Computed values

| Compound | Symmetry | System | Functional | Remark | Result | measured |
|---|---|---|---|---|---|---|
| Hf2S3Se4Sn2Te | Pm | - | r2SCAN+D3(BJ) | - | V/N 26 A^3/atom | - |
| wurtzite InN | P63mc | Ge substituting for In, 1 in 18 | PBEsol | - | ΔE_sub -0.4 eV | - |
| CInNbTi | P-6m2 | B substitutional on C (B_{C}), 1/8 substitution | PBE | - | ΔE_sub 0.7 eV | - |
| rock-salt sodium bromide | Fm-3m | - | r2SCAN | - | V/N 26 A^3/atom | volume = 26.64 Å³/atom (diffraction) |
| HfOs2 Laves phase | - | - | PBEsol | - | theoretical band gap E_g 0.0 eV | band gap = 0 eV (a metal, no gap) |
| C2HfTi | P4/mmm | neutral Ti-on-Hf antisite defect (Ti_{Hf}), 32-atom supercell | r2SCAN | - | average outward movement of the atoms coordinating the defect site -0.040 Å; maximum host-atom displacement Δr_max 0.041 Å | - |
| Ge2Si4Ta3(0 0 1) | C2 | 13.3 Å thin film | PET-OMat-S (machine-learned potential) | - | E_surf 1.6 J m⁻² | - |
| tetragonal tungsten silicide(0 0 1) | - | 3.9 Å thin film | r2SCAN | doubtful: it includes the strain energy of another functional's geometry | E_surf 2.6 J m⁻² | - |
| β-trisilicon tetranitride | - | Ge substitutional on N (Ge_{N}) (site 2 of 2), 1/16 substitution | MACE-MPA-0 (machine-learned potential) | - | ΔE_sub 7.1 eV | - |
| silicon(IV) oxide | P1 | Ge substitutional on Si (Ge_{Si}) (site 2 of 4), 1/8 substitution | HSE06@PBE | - | theoretical max. energy gap near E_F 6.813 eV; theoretical energy of the lowest unoccupied state relative to the highest occupied state 6.813 eV | undoped SiO2 (quartz, P3121): band gap = 9.0 eV (approximate) |
| LiNa2O6Rh3(0 1 0) | C2/m | 4.7 Å thin film | r2SCAN | - | theoretical band gap E_g 0.0 eV | - |
| CaLiP(10-10) | P-62m | 6.0 Å thin film | PBEsol | - | theoretical minimum direct band gap 0.743 eV | - |
| GaIn2SSe2 | Cm | freestanding sheet, thickness 1 layer | PBE+D3(BJ) | - | average nearest-neighbor distance 2.526 Å; height difference Δz between the highest and lowest atoms 5.440 Å; unit-cell parameter a 3.880 Å; b 20.20 Å | - |
| MgO2Pb | P4mm | - | rev-vdW-DF2 | - | V/N 18 A^3/atom | - |
| AlAs3Ga5NP2 | Cm | - | GFN1-xTB (tight binding) | - | V/N 21 A^3/atom | - |
| ThWB4 | Cmmm | (010) surface, 9.6 Å film | r2SCAN | - | work function φ 3.1 eV | - |
| NiPtSi2 | Pm | neutral Ni vacancy (V_{Ni}) (site 2 of 3), 24-atom supercell, referenced to the pure elements | PBEsol | - | defect formation enthalpy ΔH_f 1.8 eV | - |
| S3Sb4Se3 | Pmn21 | freestanding sheet, 2-layer-thick film | LDA | - | electron band mass 0.23 m₀ | - |
| AlGaInN4Sc | Pm | - | r2SCAN | doubtful: it includes the strain energy of another functional's geometry | enthalpy of formation -1.0 eV atom⁻¹ | - |
| C2SiZr | P63mc | Ga substitutional on Si (Ga_{Si}), 1/8 substitution | PBEsol | doubtful | average bond length at the dopant site (4 nearest neighbors) 2.082 Å | - |
| Al2N4ScY | P2/m | Si substitutional on Al (Si_{Al}) (site 1 of 2), 1/8 substitution | PET-OMat-S+D3(BJ) (machine-learned potential) | - | ΔE_sub 1.9 eV | - |
| CGeSi4 | P3m1 | neutral Si-on-C antisite defect (Si_{C}), 24-atom supercell, referenced to the pure elements | r2SCAN | doubtful: it includes the strain energy of another functional's geometry | defect formation enthalpy ΔH_f -1.4 eV | - |
| AlN2Sc | R-3m | - | PBEsol | - | theoretical band gap E_g 0.6 eV | - |
| SeTe5Zn6 | C2 | - | PBEsol | - | directionally averaged hole effective mass (harmonic mean) 0.187 m₀ | - |